| compound | space group | case | functional | remark | result | expt. |
|---|---|---|---|---|---|---|
| SiGeC3 | Cm | - | MACE-MPA-0 (machine-learned potential) | - | formation energy from the elements 0.4 eV/atom | - |
| tetragonal C₂CuK | P4₂/mmc, tetragonal | - | DFT-r2SCAN | - | length of lattice vector a 4.887 Å; unit cell dimension c 7.547 Å | a = 4.908 Å (X-ray powder diffraction) |
| rhombohedral Al₅As₄Ga₃P₄ | R3m, rhombohedral | v_As[0] (next to 4 Al), supercell size: 48 atoms, reference: pure elements | DFT-r2SCAN | - | defect formation energy 4.4 eV | - |
| tetragonal Al₂Hf₃ | P4₂/mnm, tetragonal | - | DFT-r2SCAN | - | N(E) within ~0.4 eV of EF 0.842 states/eV per atom | - |
| monoclinic AsPSr₂Zn | P2₁/m, monoclinic | - | r2SCAN+rVV10 | - | formation energy from the elements -1.1 eV/atom | - |
| CaAl4 | I4/mmm | (100) surface, 6.4 Å film | r2SCAN+D4 | doubtful: it includes the strain energy of another functional's geometry | surface energy 1.0 J/m2 | - |
| ZrAgAl | P-6m2 | (11-20) surface, 9.0 Å film | DFT (LDA) | - | N(E) within ~0.2 eV of EF 1.004 states/eV per atom | - |
| trigonal AlCNbZr | P3̄m1, trigonal | - | DFT (LDA) | - | N(E) within ~0.4 eV of EF 0.398 states/eV per atom | - |
| tetragonal Ir₂LaZr₂ | I4/mmm, tetragonal | - | DFT-HSE06 | - | computed energy gap 0.0 eV | - |
| orthorhombic Rh₅Sn₃ | Cmmm, orthorhombic | Pt_Rh (next to 6 Rh and 6 Sn), 1/20 substitution | r2SCAN+SOC | - | N(E) within ~0.4 eV of EF 0.473 states/eV per atom | - |
| B2 AlPd | - | Au_Pd, 1/16 substitution | DFT-r2SCAN | - | substitution energy E_sub 1.1 eV | - |
| rhombohedral Bi₂IrLiO₆ | R3, rhombohedral | - | DFT-r2SCAN | - | N(E) within ~0.4 eV of EF 0.446 states/eV per atom | - |
| SrRhCoO6 | P312 | neutral O vacancy, 27-atom cell | DFT-r2SCAN | doubtful: the average over energy may be far from the value at the Fermi level itself, and can even change the other way | N(E) within ~0.4 eV of EF 0.381 states/eV per atom; spin polarisation near the Fermi level -47.40 % | - |
| modified-fluorite O₂Ru | - | Ag_Ru, 1/8 substitution | DFT (LDA) | doubtful: it includes the strain energy of another functional's geometry | substitution energy E_sub 3.1 eV | - |
| monoclinic Nb₂Se₆Ti | C2/m, monoclinic | 2D slab, 1 monolayer | HSE06+D3(BJ) | - | N(E) within ~0.2 eV of EF 0.476 states/eV per atom | - |
| monoclinic AlCu₂InS₂Se₂ | C2, monoclinic | P_Se, 1/10 substitution | r2SCAN+rVV10 | doubtful: the cells may be in different spin or electronic states, so their differences needn't come from the stated change | computed widest DOS gap near the Fermi level EF 0.993 eV; computed highest occupied to lowest unoccupied eigenvalue gap 0.000 eV | - |